Computed values

Within MACE-MPA-0 (machine-learned potential), Pb10ZnCdTe12 (C2/m) (remark: doubtful: the cell and its end members may not have kept one structure) is found to have a Pb5ZnTe6–Pb5CdTe6 mixing energy (C2/m endmembers as reference) of 0.167 meV atom⁻¹.
Within PBE, the (100) surface of Mg2SnO4 (Pbam) (film 13.0 angstroms in thickness) is found to have an E_vac − E_CBM of 4.79 eV.
Experiment gives CdTe (F-43m) a volume of 34.01 Å³/atom (diffraction). CdTe was studied in PBE, where its cell volume per atom equals 36.4 A^3/atom.
Within PBE, the (100) surface of ZrTiSi2 (Pmn21) (3.7 Å film) is found to have an E_surf of 1.88 J/m2.
Within r²SCAN, the (010) surface of ThWB4 (Cmmm) (14.4 Å film) is found to have a mean NN distance of 2.049 angstrom, a vertical distance between the film's topmost and bottommost nuclei of 13.51 angstrom and a shortest interatomic distance of 1.737 angstrom.
The (11-20) surface of MgZnO2 (P3m1) (film 4.9 angstroms in thickness) was studied in LDA, where its VBM depth below vacuum equals 6.09 eV.
In the lab, bulk InSe (rhombohedral, R3m) shows a smallest direct gap of 1.35 eV. A freestanding sheet of monoclinic InSe (3 layers thick) was studied in rev-vdW-DF2, where its theoretical E_g (direct) equals 1.435 eV.
When bulk PbSe (rocksalt, Fm-3m) is measured, the smallest direct gap is 0.29 eV (300 K, direct). Within HSE03, the (001) surface of rock-salt PbSe (Fm-3m) (18.3 Å film) is found to have a theoretical E_g (direct) of 1.022 eV.
RuNiAl2 (P4/mmm) was studied in PBEsol, where its electronic DOS in a window of about ±0.2 eV centered on the Fermi energy equals 0.347 states/eV per atom and its avg. Fermi velocity v_F equals 5.340 10⁵ m/s.
Within PET-OMat-S (machine-learned potential), BaZrPI (R3m) is found to have a bulk modulus B of 41 GPa.
Within PBE, VS2 (P-3m1) is found to have an electronic DOS in a window of about ±0.2 eV centered on the Fermi energy of 0.698 states/eV per atom and an avg. Fermi velocity v_F of 3.322 10⁵ m/s.
NaLiZrMoO6 (R3) was studied in PBE, where its ρ equals 4.407 g/cm³, its mean NN distance equals 1.985 angstrom, its a-axis length equals 5.378 angstrom, its c-axis lattice parameter equals 14.13 angstrom, its avg. distance from Li to its 3 NNs equals 2.144 angstrom and its avg. distance from Na to its 3 NNs equals 2.324 angstrom.
Within SCAN, a freestanding sheet of 2H-WTe2 (2 layers thick) (remark: doubtful) is found to have a conduction-band effective mass of 0.44 m0.
The (11-20) surface of Hg5SSe2Te2 (R3m) (film 8.8 angstroms in thickness) was studied in PBEsol, where its E_surf equals 0.14 J/m2.
Experiment gives bulk MgO (rock-salt, Fm-3m) a band gap of 7.8 eV (approximate). The (110) surface of MgO (film 10.5 angstroms in thickness) was studied in WC, where its theoretical E_gap equals 2.10 eV.
Zn4Si3GeN8 (P1) was studied in LDA (remark: doubtful), where its hole effective mass (harmonic mean over directions) equals 1.329 m0.
Within PBE, the (11-20) surface of BeTiCTe (R3m) (film 6.7 angstroms in thickness) (remark: doubtful: the cells may differ in a second way, such as a distortion that only some of them made, so their differences needn't come from the stated change) is found to have a VBM depth below vacuum of 4.70 eV.
The (010) surface of BaSnS2 (P21/c) (6.0 Å film) was studied in PET-OMat-S (machine-learned potential), where its E_surf equals 0.15 J/m2.
A freestanding sheet of hexagonal ZnIn2S4 (P63mc) (2 layers thick) was studied in LDA (remark: doubtful), where its vacuum work function equals 7.02 eV.
Within PBE, a substitutional Co impurity at the Mn site in KMn2As2 (I4/mmm) (1-in-10 replacement) is found to have an a-axis length of 3.956 angstrom, a c-axis lattice parameter of 14.05 angstrom, an average of the 4 shortest interatomic distances from the doping site of 2.364 angstrom and a ΔV_atom/V_atom of -0.377 %.
Within PBE, Cd substituting for Li in antifluorite Li2S (Fm-3m) (1 in 32) is found to have an a-axis length of 5.758 angstrom, an average of the 4 shortest interatomic distances from the doping site of 2.729 angstrom and a ΔV_atom/V_atom of 3.064 %.
Sr3In6PbAs5 (P-62m) (intermediate defect pair) was studied in r²SCAN, where its closest separation of the Pb atom pair equals 4.971 angstrom.
Within PET-OMat-S (machine-learned potential), Cs3SbAsI9 (P3m1) is found to have a bulk modulus B of 8 GPa.
Within PBEsol, the (110) surface of L21 ScCu2In (film 8.9 angstroms in thickness) is found to have a vacuum work function of 4.06 eV.
Cu substituting for Ga in B2 CoGa (Pm-3m) (1 in 16) was studied in PBE, where its substitution energy equals 0.53 eV.
Within PBEsol, the (010) surface of Bi2Sb2S3Te3 (Cm) (film 8.3 angstroms in thickness) is found to have an E_surf of 0.31 J/m2.
Within HSEsol, HfSiC2 (R3m) is found to have a theoretical E_gap of 1.99 eV.
Within PBEsol, the (100) surface of Si3CGe2 (Imm2) (7.2 Å film) is found to have a vacuum work function of 4.82 eV.
The (11-20) surface of YAlN2 (R3m) (film 3.4 angstroms in thickness) was studied in PBEsol, where its E_vac − E_CBM equals 1.99 eV.
Within PBEsol, a (110) film of CdZnTe2 (about 9 Å thick, with Se for the outermost Te) is found to have a mean NN distance of 2.528 angstrom, a separation of the outermost nuclei along the surface normal of 6.744 angstrom and a nearest-neighbour separation between a substitutional atom and the host film of 2.419 angstrom.
The (100) surface of CaFe2PAs (I4mm) (film 7.8 angstroms in thickness) was studied in PBE (remark: doubtful), where its E_surf equals 1.63 J/m2.
Within HSE06@PBE, the (010) surface of Li2GaAlO4 (C2/m) (film 7.1 angstroms in thickness) is found to have a theoretical E_g (direct) of 4.360 eV.